[LDA+U] clinopyroxene CoGeO₃: max. atomic spin moment ms = 2.683 Bohr magnetons; vs measured: ordered moment 4.39 μB (single crystal, for Co, 3 K, single-crystal neutron diffraction)
[DFT-PBEsol] Ba₂OsBiO₆ [R3̄], sulfur-on-oxygen substitution, 1 of 18 replaced (remark: not the ground state): max. atomic spin moment ms = 1.496 Bohr magnetons
[DFT-r2SCAN] Sr₂FeTaO₆ [Fm3̄m], phosphorus-on-oxygen substitution, 1 of 24 replaced (remark: not the ground state): max. atomic spin moment ms = 4.048 Bohr magnetons
[DFT-r2SCAN] TiVO₄, (010)-cut slab, ~8 Å slab cut parallel to the {100} planes of the tetragonal parent structure: max. atomic spin moment ms = 0.835 Bohr magnetons
[DFT (LDA)] ordered In₀.₃₇₅Ga₀.₆₂₅P₀.₇₅As₀.₂₅ [R3m], neutral indium vacancy (site 2 of 3), calculated in a cell of 48 atoms: max. atomic spin moment ms = 0.542 Bohr magnetons
[r2SCAN+D3(BJ)] Ta₂VO₆ [C2/m]: max. atomic spin moment ms = 2.359 Bohr magnetons
[mTASK] Ba₂OsHO₆ [Cm] (remark: not the ground state): max. atomic spin moment ms = 0.690 Bohr magnetons
[DFT-r2SCAN] MnHgC₄N₄Se₄ [I4̄]: max. atomic spin moment ms = 4.118 Bohr magnetons
[r2SCAN+rVV10] Sr₃NiPtO₆ [R3̄c]: max. atomic spin moment ms = 1.656 Bohr magnetons
[PBEsol+SOC] Ba3HfTiMnO9 [P3m1]: max. atomic spin moment ms = 2.632 Bohr magnetons, maximum absolute m_orb over all atomic sites = 0.025 Bohr magnetons, mixing energy relative to Ba₃Hf₂MnO₉ and Ba₃Ti₂MnO₉ in the P3̄m1 structure = 0.865 meV atom⁻¹
[DFT-PBEsol] TlO₃Cl [R3m], neutral chlorine vacancy, calculated in a cell of 35 atoms (remark: doubtful: the cell's symmetry or starting geometry may have kept it from a lower structure): max. atomic spin moment ms = 0.278 Bohr magnetons
[r2SCAN+D3(BJ)] alpha-TiCl3 [R-3] (remark: doubtful: the cells may be in different spin or electronic states, so their differences needn't come from the stated change): max. atomic spin moment ms = 0.866 Bohr magnetons
[PBEsol+U] NiTeO₄ [P1̄]: max. atomic spin moment ms = 1.760 Bohr magnetons
[r2SCAN+D3(BJ)] MnS₆F₂ [C2/m] (remark: not the ground state): max. atomic spin moment ms = 4.397 Bohr magnetons
[DFT-HSE06] MnFe₂Co₃Ni₆ [P2/m], neutral iron-on-cobalt antisite defect (next to 4 Co, 2 Fe, 2 Mn and 4 Ni), calculated in a cell of 24 atoms: max. atomic spin moment ms = 3.713 Bohr magnetons
[DFT-r2SCAN] CsScMnBr₆(112̄0) [P312], 13.6 Å slab: max. atomic spin moment ms = 4.611 Bohr magnetons
[DFT-r2SCAN] Np2Se5 [P42/nmc] (remark: doubtful: the k-mesh, or the interpolation on it, may be too coarse): max. atomic spin moment ms = 3.316 Bohr magnetons
[DFT-r2SCAN] Mn₅O₈ [R3̄m], chlorine-on-oxygen substitution (3-fold site), 1 of 16 replaced: max. atomic spin moment ms = 4.378 Bohr magnetons
[optPBE-vdW] ordered Sr₀.₈Ca₀.₂S [I4/mmm], neutral interstitial hydrogen, calculated in a cell of 30 atoms (remark: doubtful: differences from other cells or methods may come from unequal k-meshes, smearings or other settings): max. atomic spin moment ms = 0.208 Bohr magnetons
[mBEEF] CaCu₃O₄ [Cmmm]: max. atomic spin moment ms = 0.560 Bohr magnetons
[DFT-HSE06] MnVSe₃ [Pm], neutral selenium vacancy (next to 3 Mn and 1 V), calculated in a cell of 30 atoms: max. atomic spin moment ms = 4.385 Bohr magnetons
[DFT-r2SCAN] Mn2Rh6B [Fm-3m], neutral H interstitial, 36-atom cell (remark: doubtful: the result may have an error that comes from the set-up or the analysis): max. atomic spin moment ms = 4.144 Bohr magnetons
[HISS] double perovskite Ca₂FeOsO₆: max. atomic spin moment ms = 4.229 Bohr magnetons
[DFT-r2SCAN] ScInMnSe₃(1 1 0) [Cmcm], 3.7 Å slab (remark: not the ground state): max. atomic spin moment ms = 4.170 Bohr magnetons